DFT results

Sc3YN (Pm-3m) by DFT-PBEsol → minimum optical phonon frequency ω_min at the Γ point (imaginary modes negative) 164.6 cm-1
calcite CaCO3, at a pressure of 5 GPa by DFT-PBEsol → calculated band gap 5.06 eV
CsK2La3S6 (C2/m) by PET-OMAD-S (machine-learned potential) → modulus of rigidity (Hill average) 18.94 GPa, Young's modulus (Voigt–Reuss–Hill average) 48.79 GPa, largest normal-mode wavenumber at the simulation cell's Brillouin-zone center 220.9 cm-1, formation energy referenced to the R-3m phases of KLaS2 and CsLaS2 13.95 meV atom⁻¹, isotropic Poisson ratio (VRH) 0.288, longitudinal sound speed in the polycrystalline material 4.064 km/s
anatase (TiO2) by LAK (remark: doubtful: it includes the strain energy of another functional's geometry) → formation energy -3.43 eV/atom; vs measured: formation enthalpy -939.7 kJ/mol (anatase, 298 K)
zincblende ZnS (F-43m), ε_[001] = +1.5%, uniaxial by DFT-PBEsol → minimum optical phonon frequency ω_min at the Γ point (imaginary modes negative) 277.7 cm-1, lattice thermal conductivity (κxx + κyy + κzz)/3 at room temperature 40.64 W/mK, κL (⊥ c, 300 K) 40.19 W/mK, lattice thermal conductivity parallel to c (300 K) 41.53 W/mK, direction-averaged lattice contribution to the thermal conductivity at room temperature with every element isotopically pure 46.68 W/mK; vs measured: unstrained ZnS (F-43m): thermal conductivity 27 W/(m K) (m-ZnS grade), thermal conductivity 27 W/(m K) (300 K); unstrained ZnS (zincblende, F-43m): thermal conductivity 0.26 W/(cm K), or 26 W/(m K) (300 K)
GeSnC2 (P-4m2) by LAK → formation energy 0.62 eV/atom
half-Heusler LiZnAs, biaxially strained by -2% in the (001) plane by PET-OMat-S+D3(BJ) (machine-learned potential) → E_strain 5.361 meV atom⁻¹, mean in-plane stress σ∥ (positive = tensile) -2.705 GPa
Al3Sb2As (I-4m2) by PBEsol+D3(BJ) → average volume per atom 26.2 Å3/atom